First-principles data

With PBE0@PBE, we obtain for GeSiO$_4$ in C222$_1$, orthorhombic a computed smallest direct gap of 7.096 eV. Calculations on β-GaN with PBEsol+D3(BJ) yield a computed smallest direct gap of 1.977 eV. As measured, GaN (F-43m) has a band gap of 3.3 eV (zincblende, 0 K, direct). Calculations on C in R$\bar{3}$, rhombohedral with HSE06@PBE yield a computed smallest direct gap of 5.984 eV. Experimentally, C (Fd-3m) has a smallest direct gap of 7.3 eV (ultraviolet reflectance with Kramers-Kronig analysis). With HSE06@PBE, we obtain for RbF in Fm-3m a computed smallest direct gap of 8.374 eV. In experiments on it, the band gap is 10.3 eV (rock salt, mostly low-temperature values). Calculations on the (110) rock-salt CdSe surface (slab thickness = 4.0 Å) with LDA yield a computed smallest direct gap of 0.651 eV. Experiment gives bulk CdSe (hexagonal, P63mc) a band gap of 1.8 eV. Calculations on the (11$\bar{2}$0) GaAlAsSb surface in R3m, rhombohedral (slab thickness = 4.1 Å) with LDA yield a computed smallest direct gap of 1.494 eV. Calculations on the (11-20) surface of InAl2BP4 in P3m1 (7.5 Å film) with PBE0@PBE yield a computed smallest direct gap of 2.759 eV. With HSEsol, we obtain for the (11$\bar{2}$0) CuPt-type InGaAs$_2$ surface (slab thickness = 6.3 Å) a computed smallest direct gap of 1.264 eV. Measurements on bulk Ga0.5In0.5As (alloy, F-43m) find a band gap of 0.81 eV.